DFT results

| Crystal | Symmetry | expt. | Functional | Remark | E_f [eV per atom] |
|---|---|---|---|---|---|
| Zr3SeS5 | R3, No. 146 | - | r2SCAN+D3(BJ) | - | -1.8 |
| Ti2PdN | R3m, No. 160 | - | r2SCAN+rVV10 | - | -1.3 |
| ZnCd5S4Te2 | P1, No. 1 | - | r2SCAN | - | -0.7 |
| ordered In0.75Ga0.25P | P-4m2, No. 115 | - | PBEsol | - | -0.2 |
| Ag8SeF6 | R-3 | - | r2SCAN+SOC | doubtful: it includes the strain energy of another functional's geometry | -1.0 |
| MgAgP | P4/nmm, No. 129 | - | TM | - | -0.3 |
| RuCuGa | P4/nmm, No. 129 | - | r2SCAN | - | -0.1 |
| FeRuSi8 | Cmmm, No. 65 | - | LDA | doubtful: it includes the strain energy of another functional's geometry | -0.2 |
| AgTlTe | P4/nmm | AgTlTe (Pnma): formation enthalpy -64 kJ/mol (at 298 K, by electromotive force measurements) | HSE06 | doubtful: it includes the strain energy of another functional's geometry | -0.3 |
| TiWC | I4_1md, No. 109 | - | r2SCAN+SOC | - | -0.5 |
| Ti2Ru | P-3m1 | - | PET-OMat-S (machine-learned potential) | - | -0.5 |
| In3GaPAs3 | P3m1 | - | r2SCAN+SOC | - | -0.4 |
| SrTiN2 | R-3m, No. 166 | - | HSE06 | doubtful: it includes the strain energy of another functional's geometry | -1.2 |
| NbOIBr2 | C2, No. 5 | - | r2SCAN | doubtful: it includes the strain energy of another functional's geometry | -1.5 |
| Cs2FBr | R-3m, No. 166 | - | SG4 | - | -2.2 |
| Sn2PtSSe5 | P3m1, No. 156 | - | r2SCAN+rVV10 | - | -0.4 |
| KNaAu2Se2 | Amm2 | - | r2SCAN | - | -0.8 |
| T′-La2PdO4 | I4/mmm | - | PBEsol | - | -2.6 |
| AuNi | Pm-3m | - | LDA | - | 0.1 |
| SnHfO3 | R3m, No. 160 | - | WC | - | -2.6 |
| CaNi2Ga | R-3m, No. 166 | - | r2SCAN | - | -0.4 |
| diindium pentatelluride | I4/m, No. 87 | In2Te5 (phase not stated): formation enthalpy -175.3 kJ/mol (298.15 K) | rSCAN | doubtful: it includes the strain energy of another functional's geometry | -0.3 |
| NbCo4Al5 | P4/mmm | - | r2SCAN | - | -0.5 |
| YSc2GaN4 | Cmmm, No. 65 | - | PET-OMat-S (machine-learned potential) | - | -1.4 |
| In3GaPSb3 | R3m, No. 160 | - | r2SCAN | - | -0.2 |
| In4NP2Bi | Pmm2, No. 25 | - | HSE06 | - | 0.0 |
| HfRh4Zn2Ga | P4/mmm, No. 123 | - | LDA | - | -0.8 |
| In7P6Sb | R3m, No. 160 | - | HSE06 | - | -0.3 |
| NbPt | P4/mmm, No. 123 | - | LDA | - | -0.7 |
| Ti2HfN3 | Immm | - | rev-vdW-DF2 | - | -1.9 |
| LiTiPtIn | F-43m, No. 216 | - | PET-OMat-S (machine-learned potential) | - | -0.7 |
| TiMoCu2 | Imm2, No. 44 | - | vdW-DF-cx | doubtful: it includes the strain energy of another functional's geometry | 0.2 |